First-principles data

- alpha-BaZn2As2: HSE06 with spin-orbit coupling computed energy band gap 0.70 eV [expt.: BaZn2As2 (tetragonal ThCr2Si2-type (beta), I4/mmm): band gap = 0.23 eV (ceramic, four-probe dc conductivity)]
- Bi2SiO5 (space group Cmc21): DD-r²SCANH with spin-orbit coupling computed energy band gap 4.44 eV